## Al$_{4}$CuIr (I422)
r2SCAN results
lattice constant a: 6.023 Å
lattice constant c: 4.963 Å

## ordered Sn$_{0.25}$Si$_{0.25}$Ge$_{0.5}$ (P3m1)
AM05 results
density of states within about 0.4 eV of the Fermi level: 0.113 states/eV per atom

## holmium nitride (Fm$\bar{3}$m), (001) slab, 4.8 Å thick film
PBE results
remark: doubtful: it includes the strain energy of another functional's geometry
surface energy: 0.62 J/m2

## ScLuY$_{2}$O$_{6}$ (R3)
SevenNet-l3i5 (machine-learned potential) results
bulk modulus: 120 GPa

## ordered GaP$_{0.5}$Sb$_{0.5}$ (R3m), $\mathrm{Cd_{Ga}}$ defect (next to 1 P and 3 Sb), 12.5% Cd substitution
r2SCAN results
lattice constant a: 4.075 Å
lattice constant c: 20.70 Å
mean distance from the doped site to its 4 nearest neighbours: 2.627 Å
change in volume per atom: 1.624 %

## ordered SnGe$_{0.5}$Si$_{1.5}$N$_{4}$ (Pm), $\mathrm{Va_{N}}^{×}$ defect (site 1 of 8), simulation box of 28 atoms
PBEsol results
mean outward shift of the defect site's first shell of neighbours: -0.106 Å
largest shift of a host atom: 0.479 Å

## ordered Zr$_{0.5}$Ti$_{0.5}$S$_{2}$ (P2$_{1}$/m), (010) slab, 5.6 Å thick film
PBEsol results
calculated band gap: 0.54 eV

## ordered Hf$_{0.5}$Zr$_{0.5}$SnS$_{4}$ (Pm)
PET-OMAD-S+D3(BJ) (machine-learned potential) results
remark: without LO-TO splitting
highest zone-center phonon: 337 cm-1

## W2NiCuAl4 (P4/mmm), neutral Ni vacancy, 32-atom cell, from the pure elements
PBEsol results
formation energy: 1.89 eV

## SnPb$_{2}$Se$_{2}$Te (Imm2)
AM05 results
remark: doubtful: the gap is so narrow that the bands may be crossed or inverted
calculated band gap: 0.04 eV

## 1T-SnSe2 (P-3m1), sheet, 1 layer
LDA results
ionization potential: 6.13 eV

## La3LuO4Cl4 (I4mm)
r2SCAN results
remark: doubtful: it includes the strain energy of another functional's geometry
formation energy: -3.48 eV/atom

## rhombohedral bismuth triiodide, sheet, 1 monolayer
revTPSS results
ionization potential: 6.60 eV
observed: BiI3 (R-3): ionisation energy 6 eV (film, ultraviolet photoelectron spectroscopy)

## hP12-tungsten diboride, $\mathrm{Al_{B}}$ defect (site 3 of 3), 12.5% Al substitution
PBEsol results
density of states within about 0.4 eV of the Fermi level: 0.400 states/eV per atom

## Co$_{6}$TaTi (P4/mmm), $\mathrm{Hf_{Ta}}$ defect, 1-in-4 replacement
PBE results
density of states within about 0.4 eV of the Fermi level: 1.190 states/eV per atom

## hcp hafnium, (10$\bar{1}$0) slab, 11.0 Å thick film
r2SCAN results
remark: doubtful: it includes the strain energy of another functional's geometry
surface energy: 2.11 J/m2

## ordered PtSSe$_{0.5}$Te$_{0.5}$ (P3m1), $\mathrm{Pt_{i}}^{×}$ defect, simulation box of 24 atoms
r2SCAN+rVV10 results
density of states within about 0.4 eV of the Fermi level: 0.298 states/eV per atom

## VTa$_{2}$C$_{3}$ (I4/mmm), $\mathrm{Va_{C}}^{×}$ defect (next to 5 Ta and 1 V), 30 atoms per supercell, pure elements as reference
SevenNet-0 (machine-learned potential) results
formation energy: 0.36 eV

## ZrTa2C3 (P-3m1), Mn substituting for Zr, 1 in 4
SCAN results
density of states within about 0.4 eV of the Fermi level: 0.307 states/eV per atom
spin polarisation near the Fermi level: 12.67 %
net spin moment of the cell: 3.798 μB
largest spin moment on one atom: 3.434 μB

## CuAl$_{2}$ (C2/m), (001) slab, 9.0 Å thick film
r2SCAN+rVV10 results
work function: 4.22 eV

## ordered LiMg$_{0.5}$Zn$_{0.5}$Ag$_{2}$ (R$\bar{3}$m), $\mathrm{Li_{Mg}}^{×}$ defect, 32 atoms per supercell, pure elements as reference
PBE results
formation energy: 0.05 eV

## boron nitride, sheet
HSE06 results
calculated band gap: 5.63 eV

## CuO (P42/mmc), (101) surface, 10.3 Å film
PBE+U results
remark: doubtful: it includes the strain energy of another functional's geometry
surface energy: 0.84 J/m2

## NiCoIrSi$_{6}$ (Imm2), (100) slab, 5.7 Å thick film
PBEsol results
mean distance to the nearest neighbour: 2.304 Å
distance between the film's outermost nuclei: 3.901 Å
shortest distance between two atoms: 2.270 Å